DFT results

HfO2 (hafnium dioxide) (P42/nmc) by GW (G₀W₀@PBE) => theoretical electronic band gap 6.38 eV; vs expt.: HfO2 (phase not stated): band gap = 6.0 eV
Al2GaInSe6 (Cm) by DFT-PBE (remark: doubtful) => hole effective mass mh* harmonically averaged over directions 0.689 m_e
TaSbO5 (I4mm), at 4 GPa by DFT (r2SCAN) => me* 1.24 m_e
Zn4PdPt3 (Pmm2), +0.75% biaxial strain in the (001) plane by DFT-PBEsol => D(E) averaged from about 0.2 eV below to about 0.2 eV above EF 0.233 states/eV per atom, E(ε) − E(0) 0.815 meV/atom, half-trace of the in-plane stress tensor (compression negative) 1.320 GPa
ZrMoSe3Te (P3m1) by DFT (r2SCAN) => D(E) averaged from about 0.2 eV below to about 0.2 eV above EF 0.330 states/eV per atom
TaHfGeO6 (Imm2), at 5 GPa by LAK => D(E) averaged from about 0.2 eV below to about 0.2 eV above EF 0.093 states/eV per atom
rock salt silver(I) bromide by DFT (r2SCAN) => theoretical electronic band gap 1.25 eV; vs expt.: band gap = 2.8 eV (probably optical gap)
BiAlCa4 (P4mm) by DFT-PBE (remark: without LO-TO splitting) => top zone-centre optical mode 211 cm⁻¹
TiHfLaKO6 (F-43m), at 8 GPa by revPBE => theoretical Eg (direct) 2.551 eV
VSe (vanadium(II) selenide) (Fm-3m) by DFT (LDA) (remark: not the ground state) => cell volume per atom 17.0 A^3/atom; vs expt.: VSe (P63/mmc): volume = 16.59 Å³/atom (diffraction)
MnIr (P4/mmm), +1.5% uniaxial strain along [110] by DFT (LDA) => mean transverse normal strain -0.458 %
SnGeSi2O8 (Pm) by MACE-MPA-0 (machine-learned potential) (remark: without LO-TO splitting) => top zone-centre optical mode 855 cm⁻¹
GaSb (gallium(III) antimonide) (F-43m), on the lattice of InSb by DFT-PBEsol => Hill shear modulus 22.09 GPa, isotropic Young's modulus in the Voigt–Reuss–Hill (VRH) scheme 46.10 GPa, stiffness matrix element C11 41.43 GPa, stiffness matrix element C12 4.52 GPa, stiffness matrix element C44 24.91 GPa, vL (polycrystal) 3.177 km/s; vs expt.: unstrained GaSb (cubic, F-43m): Young's modulus = 76 GPa (298 K); unstrained GaSb (phase not stated): shear modulus = 34.2 GPa (isotropic average)
VHf3N4 (Pm-3m), on the lattice of Hf3TiN4 by MACE-MPA-0 (machine-learned potential) => vL (polycrystal) 6.014 km/s, isotropic aggregate VS 3.300 km/s, elastic Debye temperature θD 489.0 K
rock salt yttrium mononitride by r2SCAN+SOC => theoretical electronic band gap 0.58 eV; vs expt.: band gap = 1.5 eV
Al2V2SrO7 (P1) by DFT (r2SCAN) => net magnetic moment μ 0.33 Bohr magnetons per atom